Formula; Space group; Case; Functional; Remark; Result; measured
Lu₃AlB₂TeO₁₂; R3, No. 146; temperature: 300; Boltzmann equation in PET-MAD, on a structure that the potential relaxed and DFT didn't; -; "proportion of lattice thermal conductivity due to interband phonon tunnelling at 300 K (Boltzmann transport, machine-learned interatomic potential) 3.30 %; relative contribution of four-phonon processes to the scattering of heat-carrying modes at 300 K, from the Boltzmann transport equation with a machine-learned potential 4.6 %; phonon MFP at 50% of cumulative κ_L at 300 K from the Boltzmann transport equation with an MLIP 46.3 nm; κ_ph(300 K) along a from Boltzmann transport with a machine-learned force field 7.56 W/(m K); phononic thermal conductivity κ_ph parallel to the crystallographic b axis at 300 K from the BTE with a machine learning potential (MLP) 7.56 W/(m K); κ_L along c at 300 K (MLIP-BTE) 5.80 W/(m K)"; -
LiCuO₂; Fd3̄m, No. 227; -; r²SCAN+U; -; computed band-gap energy 1.03 eV; -
half-Heusler ScNiSb(331); -; no spin; r2SCAN meta-GGA; may be polar; E_surf 1.69 J m-2; -
SmLu2Bi3; P-3m1; -; r2SCAN meta-GGA; -; electron-phonon resistivity at 300 K 25.7 μΩ cm; -
Tl₂MgNiAl₁₀F₃₆; P1̄, No. 2; -; Boltzmann equation in r²SCAN; -; "relative coherence contribution to the lattice thermal conductivity at 300 K (BTE, r2SCAN) 39.97 %; mean relative phonon linewidth at 300 K (r2SCAN) 2.2 %"; -
monoclinic ZnWO₄; -; -; r²SCANh; -; E_form -2.13 eV per atom; formation enthalpy = -1231 kJ/mol (298 K, Kubaschewski's thermochemical tables)
Mg₂Ga₂WO₄(OH)₂Se₂; P3m1, No. 156; -; r²SCAN+rVV10; -; "crystal density 5.74 g/cm^3; energy relative to the most stable decomposition products 85 meV/atom; cohesive energy 4.84 eV per atom"; -
rock-salt TaC; Fm-3m; -; r²SCAN, intrinsic part, bands filled at 300 K; -; "r2SCAN spin Hall conductivity with spin polarization parallel to the spin current 0 ħ/e S/cm; σ_SH (r2SCAN) -251 ħ/e S/cm"; -